Computed values

According to RPBE, Ru2NbVN4 (space group Cm) has a density of states within about 0.2 eV of the Fermi level of 0.524 states/eV per atom.
According to PBE, Pb₂ZrSnO₆ (space group I4mm, No. 107) has a mean electron effective mass of 0.33 electron masses.
According to PBE, Y₂ZrO₅ (space group C2/c, No. 15) (+1.5% equibiaxial strain in (001)) has a volume of 15 Å³ per atom.
At the LDA level, SnSi₃O₈ (space group C2/m, No. 12) shows a hole mass (harmonic mean over directions) of 1.287 m_e.
At the PBEsol level, Li₂TaNbO₆ (space group R-3, No. 148) shows a hole mass (harmonic mean over directions) of 1.681 m_e.
According to PET-OMAD-S (machine-learned potential), Ru₄CSi₃ (space group R3, No. 146) has a volume of 12 Å³ per atom.
At the PET-MAD-S 1.6 (machine-learned potential) level, In₂Ga₂AlAs₅ (space group Imm2, No. 44) (+3.6% equibiaxial strain in (001)) shows a volume of 26 Å³ per atom.
According to vdW-DF, CoNi₃Si₈ (space group Cmmm, No. 65) (uniaxial strain ∥ [001]: +3%, transverse dimensions constant) has a density of states within about 0.4 eV of the Fermi level of 0.233 states/eV per atom.
At the MACE-MPA-0 (machine-learned potential) level, Al₄P₂BiSb (space group Pmm2, No. 25) shows a lowest optical phonon at the zone centre (negative if imaginary) of 55.47 cm⁻¹.
At the MS2 level, SbO2 (space group Fm-3m) (remark: doubtful: it includes the strain energy of another functional's geometry) shows an energy relative to the C2/c structure of 431.0 meV/atom.
According to revPBE, an ultrathin sheet of GeBi₂Te₄ (uniaxially strained in-plane by +1%, normal to a shortest lattice vector, remaining dimensions unchanged) (remark: doubtful) has an electron affinity of 4.3 eV.
At the MACE-MPA-0 (machine-learned potential) level, α-quartz silicon(IV) oxide (-2% [0001] uniaxial strain) shows a volume of 13 Å³ per atom. Measurements on unstrained SiO2 (P3121) find a volume of 12.58 Å³/atom (diffraction).
According to LDA, TaWNbAsP₂ (space group Cm, No. 8) has a density of 10.74 g/cm³, a mean distance to the nearest neighbour of 2.487 Å, a lattice constant a of 6.540 Å, a lattice constant b of 6.578 Å, a lattice constant c of 8.704 Å and a β of the conventional cell of 100.8 °.
At the PET-MAD-S 1.6 (machine-learned potential) level, Mg10SSe8Te (space group Cm) shows a bulk modulus of 47 GPa.
At the PBEsol level, CuBiOTe (space group P4/nmm, No. 129) shows a formation energy of -0.6 eV per atom.
According to r²SCAN, rhodochrosite (manganous carbonate) (space group R-3c, No. 167) (-1.5% equibiaxial strain in (10-10)) (remark: doubtful) has a hole mass (harmonic mean over directions) of 3.652 m_e.
At the rev-vdW-DF2 level, InGaS₂ (space group I4/mcm, No. 140) (initial symmetry P4/ncc) shows a calculated band gap of 0.0 eV.
According to PBE+D2, ZnC₂Se₂ (space group Pc, No. 7) (+1.2% equibiaxial strain in (010)) has a calculated band gap of 0.0 eV.
At the HSE06@PBE level, 4H-zinc monosulfide (space group P6₃mc, No. 186) (+1.6% equibiaxial strain in (0001)) shows a calculated band gap of 3.0 eV. In the lab, unstrained ZnS (4H, P63mc) shows a band gap of 3.85 eV.
At the PBEsol0 level, WMoS₃Se (space group P3m1, No. 156) (+1.6% equibiaxial strain in (0001), other strain components zero) shows a calculated band gap of 1.5 eV.
According to PBE, L11 NiCu (space group R-3m, No. 166) has a volume of 11 Å³ per atom.
According to PBEsol, BiSbTe3 (space group R3m) (at 8 GPa) has a lattice constant a of 3.977 Å, a lattice constant c of 30.04 Å, a density of 8.642 g/cm³, a mean distance to the nearest neighbour of 3.028 Å, a shortest distance from Sb to its first shell of neighbours of 2.989 Å and a longest distance from Sb to its first shell of neighbours of 3.053 Å.
According to r2SCAN+rVV10, In₃GaSe₃S (space group P3m1, No. 156) (-1.5% equibiaxial strain in (0001)) has a mean electron effective mass of 0.15 electron masses.
At the PET-MAD-S 1.6 (machine-learned potential) level, an ultrathin sheet of In₈Te₄Se₃S (+0.75% equibiaxial in-plane strain) shows an energy relative to the unstrained cell of 0.799 meV/atom and a mean in-plane stress, positive in tension of 0.451 N/m.
According to MACE-MPA-0 (machine-learned potential), InAlO₃ (space group Cm, No. 8) (-2% equibiaxial strain in (001)) has an energy relative to the unstrained cell of 3.345 meV/atom and a mean in-plane stress, positive in tension of -2.526 GPa.
At the PBE+D2 level, an ultrathin sheet of MnTiCl₆ (-2.4% equibiaxial in-plane strain) shows a calculated band gap of 0.6 eV.
According to PBE, Ta₂Ti₂CN (space group Pm, No. 6) has a formation energy of -0.9 eV per atom.
At the PBEsol level, Si₈Ge₇C (space group F-43m, No. 216) (+1% equibiaxial strain in (001)) shows a volume of 20 Å³ per atom.
At the PBE level, SnSi (space group Pmma, No. 51) shows a bulk modulus of 54 GPa.
At the PBE level, Hg₂SSe (space group P3m1, No. 156) (+2.4% equibiaxial strain in (0001), other strain components zero) shows a calculated band gap of 0.0 eV.
According to r²SCAN, CoPt₂Ni₃Si₆ (space group P4mm, No. 99) (-1% equibiaxial strain in (001)) has a calculated band gap of 0.0 eV.
At the HSE06@PBE level, ilmenite lithium metaniobate shows a calculated band gap of 5.9 eV. In the lab, LiNbO3 (R3c) shows a band gap of 4.0 eV (approximate value).